Calculated properties

Formula & Space group & System & experiment & Method & Remark & Result \\
\hline
ordered CdS$_{0.25}$Se$_{0.5}$Te$_{0.25}$ & Amm2 & - & - & HSE06 & - & theoretical smallest direct gap 1.087 eV \\
TiSiC2 & P-4m2 & - & - & r²SCAN & - & hole mass (harmonic mean over directions) 1.234 m_e \\
ordered Ba$_{2}$AsCl$_{0.5}$Br$_{0.5}$ & P2/m & with the lattice vectors of Sr$_{4}$As$_{2}$ClBr & - & HSE06 & - & theoretical band gap 1.36 eV \\
Ge$_{2}$HfO$_{8}$Pb & Pmmm & - & - & r²SCAN & without LO-TO splitting & highest zone-center phonon frequency 785 cm⁻¹ \\
hexagonal magnesium diboride & - & - & - & PBEsol & - & resistivity times mean free path, ρλ (along c) 10.59 10⁻¹⁶ Ω m² \\
Ta5MoSi2 & P-4m2 & - & - & OFR2 & doubtful: it includes the strain energy of another functional's geometry & formation energy -0.30 eV per atom \\
PdAg3 & Pm-3m & - & - & r2SCAN+SOC & doubtful & density of states within about 0.2 eV of the Fermi level 0.249 states/eV per atom \\
CsCl-type iron monosilicide & - & biaxially strained by -2% in the (110) plane & - & TM & - & volume 9.9 Å³ per atom \\
Al$_{2}$As$_{2}$InN & Cm & - & - & r2SCAN-L & - & density of states within about 0.2 eV of the Fermi level 0.053 states/eV per atom \\
perovskite O$_{3}$RuY & - & (010)-plane biaxial strain: +2.4%, cell clamped out of plane & unstrained O3RuY (Pnma): ordered moment = 0.33 μB (for Ru, 1.7 K, neutron powder diffraction) & PBEsol & - & density of states within about 0.4 eV of the Fermi level 0.580 states/eV per atom; spin polarisation near the Fermi level -34.20 %; largest spin moment on one atom 0.609 μB; energy relative to the unstrained cell 19.89 meV/atom; mean in-plane stress, positive in tension 11.25 GPa \\
ordered In$_{0.5}$Ga$_{0.25}$Al$_{0.25}$P & Cm & - & - & M06 & - & theoretical smallest direct gap 2.245 eV \\
Cr3Ge & Pm-3n & - & - & r²SCAN & - & density of states within about 0.2 eV of the Fermi level 0.737 states/eV per atom \\
ordered Zn$_{0.25}$Mg$_{0.75}$ & P$\bar{6}$m2 & - & - & BEEF-vdW & - & volume 21.0 Å³ per atom \\
BiCs$_{2}$K$_{2}$PZn & R3m & - & - & r²SCAN & - & formation energy -0.49 eV per atom \\
Mo$_{5}$Ta & Cmmm & - & - & r2SCAN+D3(BJ)-ATM & - & density of states within about 0.2 eV of the Fermi level 0.470 states/eV per atom \\
As$_{2}$BeP$_{2}$Sn$_{2}$Zn & P1 & with the lattice vectors of BeZnGe$_{2}$P$_{2}$As$_{2}$ & - & HSE06 & - & theoretical smallest direct gap 1.328 eV \\